Simulation summary

| formula | symmetry | method | remark | volume [Å³ per atom] | expt. |
|---|---|---|---|---|---|
| vanadium(II) oxide | P4/nmm, tetragonal | PET-OMat-S (machine-learned potential) | doubtful: it relaxed to a cell whose proportions differ from the given one's by over 8% | 10.8 | VO (Fm-3m): volume 8.57 Å³/atom (diffraction) |